Crystal & Symmetry & System & Method & Remark & Result & measured \\
\hline
ThCr2Si2-type BaPd$_{2}$As$_{2}$ & - & initial space group I4/mmm & PBEsol & - & density 8.056 g/cm³; mean distance to the nearest neighbour 2.725 Å; lattice constant a 4.446 Å; lattice constant c 10.43 Å; shortest distance from Pd to another atom 2.550 Å & a = 4.489, c = 10.322 Å (ThCr2Si2-type tetragonal, single crystal, 300 K, powder X-ray diffraction) \\
rock-salt AlP & Fm$\bar{3}$m & - & PBEsol+D3 & without LO-TO splitting & highest zone-center phonon frequency 260 cm⁻¹ & AlP (zincblende, F-43m): zone-centre TO phonon 54.5 meV \\
hcp Pd & - & hcp (A3) input geometry & EAM (force field) & - & shear modulus (Hill average) 35.07 GPa; Young's modulus (Hill average) 99.20 GPa; energy relative to the fcc structure 3.02 meV/atom & Pd (Fm-3m): shear modulus 44 GPa (ultrasonic pulse-echo overlap); Pd (fcc, Fm-3m): Young's modulus 121 GPa (293 K, dynamic) \\
Nb-W-Mo compound Nb$_{3}$W$_{2}$Mo & P3m1 & +0.8% strain applied along the [11$\bar{2}$0] axis & optB88-vdW & - & density of states within about 0.2 eV of the Fermi level 0.614 states/eV per atom; energy relative to the unstrained cell 0.661 meV/atom; uniaxial stress, positive in tension 1.504 GPa & - \\